hexagonal GaN / GLLB-SC / theoretical band gap 3.22 eV; vs experiment: band gap = 3.39 eV (300 K)
HgSc2SeTe3 (P1) / r2SCAN meta-GGA (remark: without LO-TO splitting) / highest-frequency Γ mode without LO–TO splitting 276 cm-1
HfZr3C (Pm-3m) / DFT (PBEsol) / lowest zone-center optical phonon frequency (negative if imaginary) 134.1 cm-1
tetragonal ordered Mg0.5Cd0.25Zn0.25Te (P-4m2, #115) / HSE06 hybrid DFT / theoretical smallest direct gap 2.373 eV / hole effective mass (harmonic mean over directions) 0.330 m0
WC-type NbN (P-6m2, #187), -3% uniaxial strain parallel to [11-20] / DFT (PBEsol) / lowest zone-center optical phonon frequency (negative if imaginary) 534.3 cm-1
MoN (P63/mmc) / MACE-MPA-0 (machine-learned potential) / V/N 9.9 Å^3/atom; vs experiment: MoN (P63mc): volume = 10.01 Å³/atom (diffraction)
CsKLi2O2 (Cm), on the lattice of CsKIn2O2 / HSE06 hybrid DFT (remark: without LO-TO splitting) / highest-frequency Γ mode without LO–TO splitting 562 cm-1
tetragonal Na2CdI4 (I-42m, #121) / DFT (PBEsol) (remark: without LO-TO splitting) / highest-frequency Γ mode without LO–TO splitting 154 cm-1